DFT results

Ca3SSe2 [P-6m2], (11-20) face, 10.2 Å film; revPBE+D3(BJ); ionization energy: 4.51 eV
Si2GeSn [R3m], (11-20) face, 8.1 Å film, hydrogen-capped; PBEsol; calculated smallest direct gap: 1.029 eV
CoPtGeSi [P21], (001) face, 5.5 Å film; PBE; work function: 5.21 eV
PtSeTe [P3m1], nanosheet, 1 layer; r²SCAN (remark: doubtful); electron affinity: 4.77 eV
CoNiSi [Pnma], (010) face, 5.5 Å film; PBE; density of states within about 0.2 eV of the Fermi level: 1.160 states/eV per atom
baddeleyite-type NbNO [P21/c]; SevenNet-0+D3(BJ) (machine-learned potential); formation energy: -1.73 eV/atom
wurtzite MgTe, (10-10) face, 11.9 Å film; PBEsol+D3; ionization energy: 5.83 eV
VMo3N4 [P-3m1], under -1% of biaxial strain in the (0001) plane; LDA; density of states within about 0.4 eV of the Fermi level: 0.408 states/eV per atom
CsMnP [P4/nmm], (100) face, 9.5 Å film; LDA (remark: doubtful: it includes the strain energy of another functional's geometry); surface energy: 0.68 J/m2
Co3IrGa12 [Amm2]; revPBE; formation energy: -0.24 eV/atom
Ta [Im-3m], (110) face, 11.6 Å film; PBEsol; surface energy: 2.61 J/m2; vs lab value: Ta (Im-3m): mean surface energy 2.5 J/m² (solid at melting point)
IrTe2 [P-3m1], (10-10) face, 13.6 Å film; PBE; calculated band gap: 0.00 eV; vs lab value: bulk IrTe2 (C2/m): band gap 0 eV (a metal, no gap)